We ran GGA-PBEsol on monoclinic Au₂Ag₃Pd₃In₂ (Pm) (67% unlike-species pairs, Pm ordering) and found that its DOS near EF (about ±0.2 eV) is 0.321 states/eV per atom. We ran GGA-PBE on cubic HfPtSi (F4̄3m) and found that its harmonic average of the effective mass of holes over crystal directions is 0.419 m₀, its Hill-averaged shear modulus GH is 64.72 GPa, its isotropic Young's modulus in the Voigt–Reuss–Hill (VRH) scheme is 171.3 GPa, its elastic constant C11 is 224.2 GPa and its elastic constant C12 is 130.0 GPa. We ran LDA on Ga4Se3S (P3m1) and found that its average electron effective mass is 0.14 m₀. When orthorhombic CuCrTiSe₄ (Ima2) is calculated with BLYP, the maximum local spin moment is 2.972 μB. We ran SevenNet-0 (machine-learned potential) on tetragonal TlReS₄ (I4₁/amd) (remark: doubtful: it relaxed to a cell whose proportions differ from the given one's by over 8%) and found that its formation energy per atom is -0.2 eV/atom. When rutile VO2 (P42/mnm) (no spin) is calculated with PBE+U, the DOS near EF (about ±0.4 eV) is 0.558 states/eV per atom. We ran GGA-PBE on a 2D slab of BN (strained +0.75% along both in-plane axes) (remark: without LO-TO splitting) and found that its ω_max(Γ) is 1305 cm^-1. We ran LDA on cubic PdSe₂ and found that its cell volume per atom is 19 A^3/atom. Experiment gives PdSe2 (Pbca) a volume of 21.20 Å³/atom (diffraction). We ran PET-OMat-S (machine-learned potential) on LaPtBi (F-43m) (on the lattice of LuPtBi) and found that its compression modulus is 146 GPa. When hexagonal MnFe₂Co (P6̄m2) is calculated with PET-OMat-S (machine-learned potential), the formation energy per atom is 0.0 eV/atom. When HfNbO4 (P21) is calculated with PET-OMat-S (machine-learned potential), the minimum optical phonon frequency ω_min at the Γ point (imaginary modes negative) is 123.2 cm^-1. We ran AM05 on cubic Fe₇Co (Im3̄m) and found that its magnetic moment is 2.3 Bohr magnetons per atom.